We ran DFT (r2SCAN) on trigonal MnFeRu2Ga2 (No. 164) and found that its bulk modulus B0 is 177 GPa. We ran r²SCAN+U on Ag3Cu8AuO6 (C2/m) and found that its total magnetic moment per atom is 0.00 Bohr magnetons per atom. When triclinic Hg9Al2Ge4F24 (No. 2) is calculated with r²SCAN+D4, the ΔHf is -2.28 eV atom⁻¹. When orthorhombic Fe2Sn3Sb (No. 42) is calculated with DFT (r2SCAN), the V/N is 19.8 Å³/atom. When In4Bi3 (P21/m) is calculated with r²SCAN+rVV10, the total magnetic moment per atom is 0.00 Bohr magnetons per atom. When the (001) surface plane of orthorhombic TiMoH2S2 (No. 26) is calculated with r²SCAN+rVV10, the surface energy γ is 0.90 J/m2. When cubic BaFeO3 (Pm-3m) is calculated with r²SCAN+U, the total magnetic moment per atom is 0.80 Bohr magnetons per atom. In experiments on it, the saturation moment per atom is 0.7 μB (cubic perovskite, powder, in a saturating field, magnetisation). We ran DFT (r2SCAN) on LaRu2RhB2 (Pmma) and found that its bulk modulus B0 is 218 GPa. When CaMg2WN4 (Pmn21) is calculated with DFT (r2SCAN), the static εr is 9.4. When triclinic Mn3Te (No. 2) is calculated with DFT (r2SCAN) (remark: the magnetic order is undecided), the total magnetic moment per atom is 0.00 Bohr magnetons per atom. When Li3Nd2Te12Se2 (P-4m2) is calculated with vdW-DF3-opt2 (remark: 4f moments left out), the total magnetic moment per atom is 0.00 Bohr magnetons per atom. We ran r²SCAN+U on VWO4 (C2/m) and found that its highest magnetic moment on any atom is 1.54 μ_B, its magnetisation μ0M is 0.00 T and its energetic preference for ferromagnetism over the lowest-lying alternative ordering is -7 meV per magnetic atom.